First-principles data

According to SevenNet-l3i5 (machine-learned potential), SrGeP2O8 [C2/m] ((001) in-plane biaxial strain of +1.2%) has a volume of 13 Å³/atom. When unstrained SrGeP2O8 (C2/c) is measured, the volume is 12.17 Å³/atom (293 K, diffraction).
According to DFT-r2SCAN, Y2CoPt3Si4 [P-4m2] has a volume of 17 Å³/atom.
At the HSE06+D3 level, CH4N2Se [Pmc21] (under +5.4% shear between [100] and [001]) shows a mean distance to the nearest neighbour of 1.160 Å, a shortest distance from H to its first shell of neighbours of 1.011 Å and a longest distance from H to its first shell of neighbours of 1.018 Å.
According to DFT-r2SCAN, Li2InNiF8 [Cmmm] (9 GPa) has a calculated band gap of 1.0 eV.
At the DFT (LDA) level, CaPb2 [R-3m] shows a density of states within about 0.2 eV of the Fermi level of 0.209 states/eV per atom, a mean Fermi velocity of 5.186 10⁵ m/s, a shear modulus (Hill average) of 21.73 GPa, a Young's modulus (Hill average) of 55.01 GPa, an elastic constant C11 of 61.95 GPa and an elastic constant C12 of 25.91 GPa.
At the DFT-HSE06 level, Ti3MoPb2 [Cmmm] shows a density of states within about 0.2 eV of the Fermi level of 0.634 states/eV per atom, a shear modulus (Hill average) of 46.59 GPa, a Young's modulus (Hill average) of 125.0 GPa, a Poisson's ratio (Hill average) of 0.342, a longitudinal speed of sound in a polycrystal of 4.430 km/s and a transverse speed of sound in a polycrystal of 2.170 km/s.
At the DFT-PBEsol level, TaPt6Pb [Amm2] ((100) in-plane biaxial strain of -1%) shows a volume of 16 Å³/atom.
At the DFT-r2SCAN level, ScMnAsO [P4/nmm] (spins up-down-up-down) (remark: doubtful: it includes the strain energy of another functional's geometry) shows an energy relative to the parallel start of -410.1 meV per Mn atom.
At the DFT-r2SCAN level, Hf2MnOs3 [R-3m] shows a magnetic moment of 0.4 μB/atom.
At the N12 level, FeCo2Pt4Ni [P2/m] shows a magnetic moment of 1.0 μB/atom.
At the DFT-r2SCAN level, Mn2Co2Al7 [C2/m] shows a volume of 14 Å³/atom.
According to DFT-r2SCAN, Nb2MoIr3Co6 [Pmmm] (remark: doubtful: the cells may be in different spin or electronic states, so their differences needn't come from the stated change) has a magnetic moment of 0.3 μB/atom.
At the GW (G₀W₀@HSE06) level, AgI3 [R-3m] shows a calculated smallest direct gap of 1.568 eV.
At the PET-MAD-S 1.6 (machine-learned potential) level, In6WO12 [R-3] ((11-20) in-plane biaxial strain of +0.75%) shows a volume of 12 Å³/atom. In experiments on unstrained In6WO12 (R-3), the volume is 12.19 Å³/atom (diffraction).
At the DFT-r2SCAN level, CaMgGe [P-62m] (+0.8% [0001] uniaxial strain) shows an onset of strong absorption (10 per μm) of 1.558 eV, a reflectance at 589 nm of 57.90 %, a refractive index at 589 nm of 4.741, an extinction coefficient at 589 nm of 3.476, a refractive index at 193 nm of 0.917 and an extinction coefficient at 193 nm of 1.901.
According to DFT-PBEsol, Ca2In3Cu2 [C2/m] has a volume of 22 Å³/atom.